| Crystal | Space group | Case | Method | Remark | Result | lab value |
|---|---|---|---|---|---|---|
| ZnPt3O6 | Cmmm, No. 65 | [100] axis strained uniaxially by +0.5% | r²SCAN | - | longest O–neighbour distance in the first coordination sphere 2.176 Å; average transverse strain -0.147 % | - |
| Cr2FeS2Se2 | C2/m, No. 12 | - | vdW-DF-C09 | - | D(E) averaged from about 0.2 eV below to about 0.2 eV above EF 0.555 states/eV per atom; spin polarisation near the Fermi level 82.33 %; highest spin magnetic moment among all atomic sites 2.991 Bohr magnetons | - |
| ZrSi3C4 | P3m1 | - | DFT-LDA | - | reciprocal of the direction-averaged inverse hole effective mass 0.198 m_0 | - |
| AlGaAsP | I212121, No. 24 | - | r²SCAN | - | computed smallest valence-to-conduction band gap at the same k-point 1.867 eV | - |
| B2 AlRu | Pm-3m, No. 221 | +2% (001) biaxial strain | GGA-PBEsol | - | mean atomic volume 13.5 A^3/atom | unstrained AlRu (Pm-3m): volume = 13.39 Å³/atom (diffraction) |
| HfBaNCl | R3m, No. 160 | - | PET-MAD-S 1.6 (machine-learned potential) | - | Hill-averaged shear modulus GH 43.28 GPa; Young's modulus E in the Hill approximation 105.8 GPa; elastic stiffness c11 150.5 GPa; elastic stiffness c12 49.53 GPa; elastic stiffness c13 17.24 GPa; elastic stiffness c33 114.4 GPa | - |
| LaNbO4 | P21 | - | GGA-PBEsol | - | mean atomic volume 12.9 A^3/atom | LaNbO4 (C2/c): volume = 13.85 Å³/atom (diffraction) |
| Zn2CdNiO4 | Amm2, No. 38 | - | WC | - | D(E) averaged from about 0.2 eV below to about 0.2 eV above EF 0.299 states/eV per atom; spin polarisation near the Fermi level -94.08 %; highest spin magnetic moment among all atomic sites 1.602 Bohr magnetons | - |
| 2H-WSe2 | P63/mmc | +2% biaxial strain in the (0001) plane | PET-MAD-S 1.6+D3(BJ) (machine-learned potential) | - | mean atomic volume 21.6 A^3/atom | unstrained WSe2 (P63/mmc): volume = 20.15 Å³/atom (diffraction) |
| TaAlO4 | Pbcn, No. 60 | [010] axis strained uniaxially by -1% | GGA-PBEsol | - | mean atomic volume 10.0 A^3/atom | unstrained TaAlO4 (Pbcn): volume = 10.06 Å³/atom (diffraction) |
| ferruccite (NaBF4) | - | under +1.2% shear between [010] and [001] | DFT-LDA | - | electron band mass 0.61 m_0 | - |
| MgSrSe2 | R-3m, No. 166 | +0.75% (0001) biaxial strain | GGA-PBEsol | - | strain along the (0001) plane normal -0.568 % | - |
| ZrLi8O6 | R-3, No. 148 | under +1.8% shear between [11-20] and [1-100] | rigid-ion Morse (force field) | - | E_strained − E_unstrained 0.396 meV per atom; τ_shear 0.770 GPa | - |
| Sn3Si4Ge7 | R3m | -0.8% biaxial strain in the (0001) plane | GGA-PBE | - | mean atomic volume 24.9 A^3/atom | - |
| NaBTe2 | Amm2, No. 38 | - | GGA-PBEsol | - | D(E) averaged from about 0.4 eV below to about 0.4 eV above EF 0.266 states/eV per atom | - |
| beta-Pd3Mg | Pm-3m, No. 221 | - | TPSS | - | D(E) averaged from about 0.2 eV below to about 0.2 eV above EF 0.978 states/eV per atom; mean Fermi velocity ⟨vF⟩ 3.607 10⁵ m/s | - |
| InAlO3 | Cm | +2% biaxial strain in the (010) plane | GGA-PBEsol | - | computed VBM–CBM gap 1.55 eV | - |
| Pt4SSe4Te3 | Cm | - | vdW-DF-cx | - | D(E) averaged from about 0.4 eV below to about 0.4 eV above EF 0.304 states/eV per atom | - |
| Bi2Mg2Ba | P-3m1, No. 164 | - | PET-OMat-S (machine-learned potential) | - | formation energy from the elements -0.58 eV/atom | - |
| Be2Zn2S3Se | P3m1 | - | SevenNet-0 (machine-learned potential) | without LO-TO splitting | highest optical phonon frequency at Γ 589 cm^-1 | - |
| BiNaO2 | R-3m, No. 166 | - | GGA-PBE | - | reciprocal of the direction-averaged inverse hole effective mass 2.611 m_0 | - |
| GeSSe | - | two-dimensional crystal, at the lattice parameters of SnSSe | PW91 | - | computed VBM–CBM gap 0.47 eV | - |
| PbSnSi | Cm, No. 8 | - | GGA-PBE | - | mean atomic volume 32.5 A^3/atom | - |
| Nb | - | +1.5% (001) biaxial strain | GGA-PBEsol | - | D(E) averaged from about 0.2 eV below to about 0.2 eV above EF 1.494 states/eV per atom; mean Fermi velocity ⟨vF⟩ 5.579 10⁵ m/s; E_strained − E_unstrained 5.962 meV per atom; mean biaxial stress (tension positive) 3.185 GPa | - |